First-principles data

Mg<sub>2</sub>TiAl in P4/mmm | HSE | bulk modulus 74 GPa
Ga<sub>4</sub>NP<sub>2</sub>Sb in R3m, at the lattice parameters of Ga<sub>4</sub>NP<sub>2</sub>As | GGA-PBEsol (remark: without LO-TO splitting) | highest zone-center phonon 639 cm⁻¹
BeCu<sub>2</sub>GeTeSe<sub>3</sub> in P1 | GGA-PBEsol (remark: doubtful: the gap is so narrow that the bands may be crossed or inverted) | calculated band gap 0.09 eV
Mg<sub>5</sub>TiAl<sub>2</sub> in C222 | r²SCAN | density of states within about 0.2 eV of the Fermi level 0.475 states/eV per atom | spin polarisation near the Fermi level -8.31 % | largest spin moment on one atom 1.513 μB
TiAgCu<sub>4</sub> in F-43m, +1.5% [001]/[110] shear strain | PET-OMat-S (machine-learned potential) | lowest optical phonon at the zone centre (negative if imaginary) 87.17 cm⁻¹
CrFe4Pd in F-43m | MACE-MPA-0 (machine-learned potential) | lowest optical phonon at the zone centre (negative if imaginary) 128.8 cm⁻¹
Ta<sub>5</sub>Ru<sub>3</sub> in P4/mmm | r2SCAN+SOC (remark: doubtful: the average over energy may be far from the value at the Fermi level itself, and can even change the other way) | density of states within about 0.2 eV of the Fermi level 1.056 states/eV per atom
Ga<sub>4</sub>AlP<sub>2</sub>N<sub>2</sub>Sb in Imm2 | GGA-PBEsol | density of states within about 0.4 eV of the Fermi level 0.091 states/eV per atom | highest zone-centre vibration of the computed cell 644.5 cm⁻¹
NaRhSe<sub>2</sub> in R-3m | HISS | lowest optical phonon at the zone centre (negative if imaginary) 112.0 cm⁻¹
PbCdSe<sub>2</sub> in R-3m | evGW0@r2SCAN | calculated band gap 0.92 eV
NaCl-type CdSe, +2% equibiaxial strain in (001) | GGA-PBEsol | volume 22.9 Å³ per atom; vs observed: unstrained CdSe (P63mc): volume = 28.05 Å³/atom (diffraction)
LiH2I in Pmmn | r²SCAN | calculated band gap 4.81 eV